DFT results

## Cs2MnF4 (I4/mmm), at 2 GPa
DFT (LDA) results
net magnetization: 0.71 Bohr magnetons per atom

## orthorhombic WMn (Cmmm), sheared by +2.25% between the [100] and [001] axes
DFT (LDA) results
net magnetization: 0.57 Bohr magnetons per atom

## orthorhombic Fe3Co2Ni7 (Pmmm)
DFT (PBE) results
net magnetization: 1.30 Bohr magnetons per atom

## cubic LaScFe4 (F-43m)
RPBE results
net magnetization: 1.25 Bohr magnetons per atom

## monoclinic Cr3Se4 (C2/m), same cell size and shape as Ni3Se4
DFT (r2SCAN) results
net magnetization: 1.14 Bohr magnetons per atom

## monoclinic MnFe2Ni (C2/m), ε_biax = +2% in the (001) plane, all other strains zero
DFT (PBEsol) results
remark: doubtful
net magnetization: 0.53 Bohr magnetons per atom

## ScTiBiAlO6 (R3)
DFT (LDA) results
net magnetization: 0.00 Bohr magnetons per atom

## CsFeV2O7 (P2/c)
PBE+U results
net magnetization: 0.00 Bohr magnetons per atom

## orthorhombic CoNiB (Ima2), biaxial ε_∥ = -1%, (001) plane
DFT (PBE) results
net magnetization: 0.20 Bohr magnetons per atom

## monoclinic RbTiV2O7 (P2/c)
PBE+U results
net magnetization: 0.09 Bohr magnetons per atom

## NiAs-type CrSb (P6_3/mmc), FM ordering
DFT (LDA) results
net magnetization: 1.22 Bohr magnetons per atom

## trigonal CdMnS2 (P3m1)
DFT (PBE) results
remark: not the ground state
net magnetization: 1.25 Bohr magnetons per atom

## rhombohedral Mn4Co8Ga3Ge (R-3m)
DFT (PBE) results
net magnetization: 1.08 Bohr magnetons per atom

## LaMnAu2 (P4/mmm)
DFT (PBEsol) results
net magnetization: 1.03 Bohr magnetons per atom

## Pb2FeNbO6 (Pmm2), spins ferromagnetic
DFT (r2SCAN) results
net magnetization: 0.47 Bohr magnetons per atom

## cubic Rb4Mn3ZnF12 (Im-3m)
PBE+U results
net magnetization: 0.25 Bohr magnetons per atom

## monoclinic H2NiO2 (C2/m)
LDA+U results
net magnetization: 0.00 Bohr magnetons per atom

## hexagonal CrNb3S6 (P6_322), FM ordering
DFT (PBEsol) results
remark: doubtful
net magnetization: 0.30 Bohr magnetons per atom
expt.: CrNb3S6 (P6322): saturation moment per atom = 0.27 μB (magnetometry)

## GdYBr6, 2D sheet
DFT (LDA) results
net magnetization: 0.88 Bohr magnetons per atom

## tetragonal Mn2RuPt (P4/mmm), P = 2 GPa
vdW-DF-cx results
net magnetization: 1.88 Bohr magnetons per atom

## trigonal RhCo2 (P-3m1)
DFT (PBEsol) results
net magnetization: 1.32 Bohr magnetons per atom

## rhombohedral CoAg (R-3m), FM ordering
DFT (PBEsol) results
net magnetization: 0.84 Bohr magnetons per atom

## NbMo2VS8 (P-6m2)
DFT (LDA) results
net magnetization: 0.00 Bohr magnetons per atom

## Ni3MoF12 (I4/mmm)
PBE+U results
net magnetization: 0.02 Bohr magnetons per atom

## orthorhombic TiVO4 (Cmmm), -0.5% axial strain in the [001] direction
DFT (PBEsol) results
net magnetization: 0.17 Bohr magnetons per atom

## orthorhombic Eu3TlAs3 (Pnma)
PBE+U results
net magnetization: 3.00 Bohr magnetons per atom

## tetragonal BaNi2PAs (P4mm)
DFT (PBE) results
net magnetization: 0.09 Bohr magnetons per atom

## monoclinic Mn2P2O7 (P2_1/c)
PBE0 results
remark: not the ground state
net magnetization: 0.91 Bohr magnetons per atom

## hexagonal ZrVS4 (P-6m2), biaxial ε_∥ = -0.5%, (0001) plane
DFT (LDA) results
net magnetization: 0.08 Bohr magnetons per atom

## hexagonal ScNbFe4 (P-6m2), P = 2.5 GPa
DFT (r2SCAN) results
net magnetization: 1.20 Bohr magnetons per atom
expt.: Sc0.5Nb0.5Fe2 (alloy, P63/mmc) at ambient pressure: saturation moment per atom = 0.1433 μB (4 K, magnetometry)

## orthorhombic BaAgFeAs2 (F222)
RPBE results
net magnetization: 0.00 Bohr magnetons per atom

## rhombohedral Ag3Ti3CrO8 (R-3m)
DFT (r2SCAN) results
net magnetization: 0.20 Bohr magnetons per atom